1. rhombohedral BaTaP2 (space group R-3m): DFT-HSE06 atomic volume 22.1 Å³ per atom
2. cubic NbCoNiAl (space group F-43m), -1% uniaxial deformation along [111]: DFT-r2SCAN atomic volume 13.2 Å³ per atom
3. Sr2STe (space group R-3m): PET-OMAD-S (machine-learned potential) atomic volume 31.0 Å³ per atom
4. orthorhombic ordered In0.8Al0.2Sb0.6As0.4 (space group Imm2): DFT-PBEsol atomic volume 30.8 Å³ per atom
5. monoclinic CuTaO3 (space group C2/m): DFT-PBEsol atomic volume 13.8 Å³ per atom
6. CaMgAsO4F (space group C2/c), at 4 GPa: DFT-HSE06 atomic volume 11.8 Å³ per atom; vs lab value: CaMgAsO4F (C2/c) at ambient pressure: volume = 12.11 Å³/atom (diffraction)
7. trigonal Cd2BeSSe2 (space group P3m1): DFT-PBEsol atomic volume 23.1 Å³ per atom
8. orthorhombic MoAu5 (space group Cmmm): DFT-PBEsol (remark: not the ground state) atomic volume 16.9 Å³ per atom
9. orthorhombic SrSi2 (space group Pnma): PET-OMAD-S (machine-learned potential) atomic volume 24.5 Å³ per atom; vs lab value: SrSi2 (P4332): volume = 23.04 Å³/atom (diffraction)
10. 1T-SnSe2: DFT (LDA) (remark: doubtful: it relaxed to a cell whose proportions differ from the given one's by over 8%) atomic volume 24.9 Å³ per atom; vs lab value: volume = 25.73 Å³/atom (diffraction)
11. monoclinic ordered Cd0.4Hg0.6S0.2Te0.8 (space group Cm), -2.4% uniaxial deformation along [010]: PBEsol0+SOC atomic volume 31.3 Å³ per atom
12. monoclinic SbPTeSe2 (space group Cm): rVV10 atomic volume 28.3 Å³ per atom
13. cubic Y3GaO (space group Pm-3m): DFT-r2SCAN atomic volume 20.6 Å³ per atom
14. trigonal Sn2GeC9 (space group P3m1): DFT-r2SCAN atomic volume 9.7 Å³ per atom
15. tetragonal CaMg5N2Bi2 (space group I4/mmm): DFT-r2SCAN atomic volume 18.0 Å³ per atom
16. half-Heusler YNiSb: DFT-r2SCAN atomic volume 21.1 Å³ per atom; vs lab value: volume = 20.96 Å³/atom (diffraction)
17. tetragonal ordered InP0.4As0.6 (space group I-4m2): GFN1-xTB (tight binding) atomic volume 27.4 Å³ per atom
18. cubic Co3NiAl8 (space group Pm-3m): PET-OMat-S (machine-learned potential) atomic volume 15.1 Å³ per atom
19. monoclinic Pt2P3N (space group P2_1): MACE-MPA-0 (machine-learned potential) atomic volume 14.5 Å³ per atom
20. orthorhombic Ta3VSn4 (space group Amm2): PET-OMat-S (machine-learned potential) atomic volume 22.2 Å³ per atom
21. Ta2CoNi3 (space group R-3m): DFT-PBEsol atomic volume 12.4 Å³ per atom
22. orthorhombic Ca4NBiTe (space group Cmcm): PET-OMAD-S (machine-learned potential) atomic volume 25.8 Å³ per atom
23. RbTcF6 (space group Fm-3m), +2% biaxial strain in the (110) plane: PET-OMat-S (machine-learned potential) atomic volume 26.6 Å³ per atom
24. tetragonal BaPdSiGe2 (space group I4mm), (100) in-plane biaxial strain of +2%: DFT-PBEsol atomic volume 20.9 Å³ per atom
25. rhombohedral ordered Ga0.25Al0.75P0.5Sb0.5 (space group R3m): DFT-PBEsol atomic volume 24.5 Å³ per atom
26. CdAl4P4Te (space group R3m): DFT-HSE06 atomic volume 22.7 Å³ per atom
27. rhombohedral BaZrS3 (space group R-3c): DFT-HSE06 atomic volume 25.0 Å³ per atom
28. B20 RuGe, +1% uniaxial deformation along [111]: HSE12s atomic volume 14.0 Å³ per atom
29. cubic VZn3 (space group Pm-3m): SevenNet-0 (machine-learned potential) atomic volume 14.1 Å³ per atom; vs lab value: volume = 14.24 Å³/atom (diffraction)
30. tetragonal Zr5Nb3 (space group P4/mmm): PET-OMAD-S (machine-learned potential) atomic volume 20.2 Å³ per atom
31. Lu2NBi (space group P4/nmm): DFT-PBEsol atomic volume 21.2 Å³ per atom
32. cubic Ag3SO4F (space group P-43m): optB86b-vdW atomic volume 13.9 Å³ per atom